## trigonal MgZn5Se6 in No. 156
MACE-MPA-0 (machine-learned potential) results
cell volume per atom: 24.3 Å³ per atom

## monoclinic Y2Mn2Ga2C in No. 12
PBEsol results
calculated E_gap: 0.00 eV

## tetragonal Mg4S2SeTe in No. 115
PET-OMAD-S (machine-learned potential) results
cell volume per atom: 25.8 Å³ per atom

## tetragonal MgLa2CoC in No. 123
HSE06 results
elastic stiffness constant C33: 250.2 GPa
elastic stiffness constant C44: 38.85 GPa
Voigt-Reuss-Hill Poisson ratio ν_VRH: 0.295
polycrystalline longitudinal elastic wave velocity v_l: 4.746 km s⁻¹
transverse sound velocity v_t of the polycrystalline aggregate: 2.559 km s⁻¹
elastic Debye temperature θ_D: 304.9 K

## Fe5Ni2 in C2/m
LDA results
calculated E_gap: 0.00 eV

## orthorhombic MgLa2O4 in No. 64
r2SCAN results
hole effective mass (harmonic mean over directions): 1.839 m₀

## tetragonal Mn2SnAl in No. 123
HSE03 results
net spin moment: 1.71 μB per atom

## Sc2VAsO8 in Amm2, +1.5% biaxial strain in the (001) plane
evGW0@r2SCAN results
calculated direct band gap: 6.325 eV
median photon energy hν for optical transitions: 10.86 eV

## monoclinic RbTaP2O8 in No. 12
r2SCAN results
cell volume per atom: 15.8 Å³ per atom

## cubic Nb4Co4SiGe3 in No. 215
PET-OMat-S (machine-learned potential) results
heat of formation: -0.52 eV/atom

## monoclinic Ta3NbO5 in No. 8
r2SCAN results
heat of formation: -2.10 eV/atom

## hexagonal FeRh3 in No. 194
HSE06 results
remark: not the ground state
density of states N(E) averaged over approximately E_F ± 0.2 eV: 0.513 states/eV per atom
spin polarization ratio near the Fermi energy: -16.63 %
largest atomic spin magnetic moment: 3.746 Bohr magnetons

## monoclinic BaTi2O5 (barium dititanate) in No. 12, +1.12% shear strain between [100] and [010]
HSE06 results
remark: doubtful: the cells may differ in a second way, such as a distortion that only some of them made, so their differences needn't come from the stated change
calculated E_gap: 3.33 eV
expt.: unstrained BaTi2O5 (C2): band gap 3.4 eV (single crystal, optical absorption edge)

## Ca3Hf2Se7 in I4/mmm
HSE06 results
calculated direct band gap: 1.195 eV

## rhombohedral Ba2OsBiO6 in No. 148
TASK results
remark: doubtful
hole effective mass (harmonic mean over directions): 2.228 m₀

## cubic RuSi (ruthenium monosilicide) in No. 225
LDA results
remark: doubtful: it includes the strain energy of another functional's geometry
heat of formation: 0.01 eV/atom
expt.: RuSi (phase not stated): formation enthalpy -84.5 kJ/mol (298 K)